Simulation summary

SevenNet-l3i5 (machine-learned potential) gives SiTeS (No. 24) a formation energy of -0.32 eV/atom. PBE predicts that IrPtCoAl3 (P4mm) (remark: doubtful: it includes the strain energy of another functional's geometry) has a formation energy of -0.76 eV/atom. LDA predicts that a free-standing 2D crystal of SnGeSe<sub>2</sub> (No. 26) (1 ML) (remark: doubtful: it includes the strain energy of another functional's geometry) has a formation energy of -0.14 eV/atom. PBE gives boron subphosphide (No. 166) a formation energy of -0.30 eV/atom. Measurements on it find a formation enthalpy of -0.19204 eV/atom (298 K, from white phosphorus; uncertainty up to 25 kcal/mol; assumed Debye temperature used, vapour equilibrium). BLYP gives Ni<sub>2</sub>CuZn<sub>3</sub> (No. 123) (remark: doubtful: it includes the strain energy of another functional's geometry) a formation energy of -0.09 eV/atom. SevenNet-0 (machine-learned potential) predicts that Bi2TaNbO8 (Pm) has a formation energy of -2.01 eV/atom. PBE+rVV10L gives a sheet of Pd2TeSe3 (P21) (1 layer) (remark: doubtful: it includes the strain energy of another functional's geometry) a formation energy of -0.13 eV/atom. LDA predicts that TaNbAs<sub>2</sub>O<sub>10</sub> (No. 99) has a formation energy of -2.27 eV/atom. PET-OMat-S+D3(BJ) (machine-learned potential) predicts that MgCdSe<sub>2</sub> (No. 156) has a formation energy of -0.88 eV/atom. r2SCAN gives ZrSi<sub>2</sub>N<sub>4</sub> (No. 74) (remark: doubtful: it includes the strain energy of another functional's geometry) a formation energy of -1.01 eV/atom. rev-vdW-DF2 gives orthorhombic platinum monosilicide (No. 62) (remark: doubtful: it includes the strain energy of another functional's geometry) a formation energy of -0.62 eV/atom. In experiments on it, the formation enthalpy is -120 kJ/mol (298.15 K). MACE-MPA-0 (machine-learned potential) predicts that TaNb<sub>5</sub>N<sub>10</sub> (No. 8) has a formation energy of -0.87 eV/atom. MACE-MPA-0 (machine-learned potential) predicts that La<sub>2</sub>CdSi (No. 38) has a formation energy of -0.47 eV/atom. LDA gives Rb<sub>2</sub>Sn<sub>2</sub>Cl<sub>5</sub>Br (No. 65) a formation energy of -1.52 eV/atom. PBE gives a free-standing 2D crystal of Zr<sub>3</sub>Se<sub>4</sub>S<sub>2</sub> (remark: doubtful: it includes the strain energy of another functional's geometry) a formation energy of -1.44 eV/atom. PBEsol gives SnSiGe<sub>2</sub> (No. 122) (remark: doubtful: it includes the strain energy of another functional's geometry) a formation energy of 0.04 eV/atom. r2SCAN gives K3Mg2CdF9 (P-3m1) a formation energy of -3.30 eV/atom. revPBE+D3(BJ) predicts that Si<sub>2</sub>CGe (No. 160) (remark: doubtful: it includes the strain energy of another functional's geometry) has a formation energy of 0.37 eV/atom. SevenNet-0 (machine-learned potential) gives BaSrHfZrO<sub>6</sub> (No. 47) a formation energy of -3.33 eV/atom. PBEsol predicts that WMoIrCoCu4 (Amm2) has a formation energy of 0.20 eV/atom. PBE predicts that Zn5Se2Te3 (R3m) (remark: doubtful: it includes the strain energy of another functional's geometry) has a formation energy of -0.52 eV/atom. BLYP gives ScTi<sub>2</sub>N<sub>3</sub> (No. 71) (remark: doubtful: it includes the strain energy of another functional's geometry) a formation energy of -2.00 eV/atom. revTPSS predicts that PdPtNi<sub>2</sub>Ge<sub>2</sub>Si<sub>2</sub> (No. 6) (remark: doubtful: it includes the strain energy of another functional's geometry) has a formation energy of -0.50 eV/atom. PET-OMat-S (machine-learned potential) gives HfCo<sub>2</sub>Si (No. 123) a formation energy of -0.45 eV/atom. rev-vdW-DF2 gives Al2In2Sb3N (Cmm2) a formation energy of -0.07 eV/atom. r2SCAN predicts that Sn<sub>3</sub>Si<sub>2</sub>Ge<sub>11</sub> (No. 6) has a formation energy of 0.07 eV/atom. PBE+D2 gives γ-Ge3N4 (Fd-3m) (remark: doubtful: it includes the strain energy of another functional's geometry) a formation energy of -0.12 eV/atom. Experimentally, Ge3N4 (phase not stated) has a formation enthalpy of -65.3 kJ/mol, or -0.0967 eV/atom (298 K). SevenNet-l3i5+D3(BJ) (machine-learned potential) gives Ba2HfO4 (I4/mmm) a formation energy of -3.26 eV/atom. PBEsol predicts that Li2ScBiS4 (C2/m) has a formation energy of -1.28 eV/atom. SevenNet-l3i5 (machine-learned potential) gives germanium oxide (No. 181) a formation energy of -1.56 eV/atom. In the lab, GeO2 (phase not stated) shows a formation enthalpy of -1.9 eV/atom (298 K). TPSS predicts that strontium tin oxide (No. 74) (remark: doubtful: it includes the strain energy of another functional's geometry) has a formation energy of -2.36 eV/atom. r²SCAN+rVV10 gives akimotoite (MgSiO3) (R-3) a formation energy of -3.07 eV/atom. In experiments on it, the formation enthalpy is -1486.6 kJ/mol (ilmenite, 298 K).